DFT results

Compound & Symmetry & Case & Theory & Remark & Result \\
\hline
CsCo20As6 & Cmmm & - & r2SCAN meta-GGA & - & V/N 13 Å^3/atom \\
KTmZrSe4 & P2/c & - & r²SCAN+rVV10 & - & formation energy per atom -1.8 eV/atom \\
Lu6Ge4O17 & P2/c & - & the study of doping limits (r²SCAN, against HSE06's band edges) & - & E_CBM − E_pin for n-type doping 1.17 eV; p-type doping limit above the VBM 0.99 eV \\
TlBaF5 & R-3 & - & r2SCAN meta-GGA & - & V/N 16 Å^3/atom \\
orthorhombic CuGeO3 & Pmma & - & r²SCAN+U & - & net magnetization 0.0 μ_B/atom \\
Mg7Ga8SiSe12S8 & P3m1 & - & HSE06+D3 & - & net magnetization 0.0 μ_B/atom \\
Ag16PbCd8Si7Se24S8 & Cm & - & HSEsol & - & calculated band gap including spin-orbit coupling 1.11 eV; calculated density 5.51 g/cm3; energy relative to competing phases 42 meV/atom \\
PrMo6Se8 Chevrel phase & - & - & r2SCAN meta-GGA & - & modulus of rigidity 38 GPa; tensile modulus 98 GPa \\
YBiFeCrO6 & Pc & - & HSE06 hybrid DFT & - & calculated VBM–CBM gap 2.6 eV \\
Cs2CaGeO4 & I-4 & (101) surface, another cut & r2SCAN meta-GGA & perhaps lowered by a distortion & γ_surf 0.6 J m-2 \\
Sr3Al2Hf2SiO12 & I41/acd & - & an estimate of Ce³⁺'s light (r²SCAN+U ΔSCF and a learned potential's force constants) & - & Ce(III) luminescence Stokes shift (est.) 0.29 eV; estimated PL linewidth of each Ce(III) doublet component at T = 300 K 231 meV \\
Cu3Cd2Zn2GaAl2Te8Se2 & C2 & - & r2SCAN meta-GGA & - & calculated VBM–CBM gap 0.9 eV \\
HfV2O6 & C2/m & - & HSE06 hybrid DFT & - & calculated minimum vertical gap between the valence and conduction bands 2.82 eV \\
Li3Pd & Fm-3m & - & r2SCAN meta-GGA & - & modulus of rigidity 14 GPa; tensile modulus 37 GPa \\
ordered Ge0.2Si0.8C(001) surface & I-4 & - & r2SCAN meta-GGA & may be polar & γ_surf 3.4 J m-2 \\
ordered Hf0.25Zr0.75FeGe0.5Si0.5 & Pmm2 & - & r2SCAN meta-GGA & - & net magnetization 0.8 μ_B/atom \\